First-principles data

* Mn-Fe-Co compound MnFeCo in P3m1: PBE density of states within about 0.2 eV of the Fermi level 1.375 states/eV per atom, mean Fermi velocity 2.930 10⁵ m/s
* 10H-PbI2 in P3m1: PBE+D3(BJ) volume 42 Å³ per atom [measured: PbI2 (R-3m): volume = 41.84 Å³/atom (diffraction)]
* caesium hexachlorogermanate, slab cut parallel to the (111) plane, approximately 11 Å thick, with Li on the outermost Cs sites: HSE06 calculated smallest direct gap 3.299 eV
* ZrSSe, sheet: r2SCAN (remark: doubtful) electron affinity 5.1 eV
* ZrSnS$_2$Te$_2$ in P3m1, neutral Sn-on-S antisite defect (next to 3 Zr), supercell of 24 atoms: PBE+D3(BJ) mean outward shift of the defect site's first shell of neighbours 0.101 Å, largest shift of a host atom 0.198 Å
* Sn$_2$GeSeTe$_2$(11-20) in P3m1, 8.5 Å thick layer: TPSS (remark: doubtful: it includes the strain energy of another functional's geometry) surface energy 0.2 J/m²
* YSc$_2$N$_3$ (yttrium scandium nitride) in Cmcm, (001)-oriented surface, 9.3 Å thick layer: B3LYP calculated band gap 1.7 eV
* B1 zirconium(III) nitride(001), 9.1 Å thick layer: rVV10 density of states within about 0.2 eV of the Fermi level 0.492 states/eV per atom